Calculated properties

The (001) surface of GaVO4 in C2/m (6.2 Å film) was studied in HISS, where its calculated Eg^dir equals 4.526 eV.
Ca2HfO4 in Pbam was studied in r²SCAN+SOC, where its calculated Eg^dir equals 4.363 eV.
Within HSE06, the Al1 B3 N4(11-20) surface in R3m, No. 160 (6.7 Å film) is found to have a calculated Eg^dir of 3.503 eV.
Within HISS, a slab model of the (100) surface of Cd1 Pb4 Te5 (about 8 Å thick ({322} on the underlying cubic axes), with Se for the outermost Te) is found to have a calculated Eg^dir of 1.117 eV.
Bi3AsS3 in P21/m was studied in HSE06, where its calculated Eg^dir equals 0.957 eV.
Mg1 Pb1 Se3 Sn1 in P3m1, No. 156 was studied in r²SCAN, where its calculated Eg^dir equals 0.574 eV.
Within HISS, the (010) surface of ScAsTe in Pnma (7.8 Å film) is found to have a calculated Eg^dir of 0.999 eV.
In experiments on bulk BeGeN2 (Pmc21), the band gap is 4.9 eV (powder, diffuse reflectance). Within PBEsol, the chalcopyrite BeGeN2(110) surface (8.9 Å film) is found to have a calculated Eg^dir of 2.062 eV.
TiSi2-type RuAl2 was studied in HSE03, where its calculated Eg^dir equals 1.565 eV.
As measured, bulk Ag2CdSiS4 (Pmn21) has a band gap of 2.56 eV (powder, diffuse reflectance). The (100) surface of Ag2CdSiS4 in I-42m (8.3 Å film) was studied in HSE06, where its calculated Eg^dir equals 1.180 eV.
Within r²SCAN, the B1 Br1 Cl4 Sc4(010) surface in C2/m, No. 12 (3.6 Å film) is found to have a calculated Eg^dir of 0.464 eV.
Cd3 S1 Se2 in P6_3mc, No. 186 was studied in HSEsol, where its calculated Eg^dir equals 1.484 eV.
Within HLE16, Be1 K2 O2 in P2_1/c, No. 14 is found to have a calculated Eg^dir of 5.154 eV.
Within PBEsol, the Be1 Se1 Te3 Zn3(010) surface in Cm, No. 8 (4.1 Å film) is found to have a calculated Eg^dir of 2.900 eV.
Within r²SCAN+rVV10, the C1 S1 Y2(11-20) surface in P6_3/mmc, No. 194 (3.7 Å film) is found to have a calculated Eg^dir of 1.319 eV.
Within HSE06, the H1 K1 O3 Se1(001) surface in P-1, No. 2 (11.7 Å film) is found to have a calculated Eg^dir of 5.883 eV.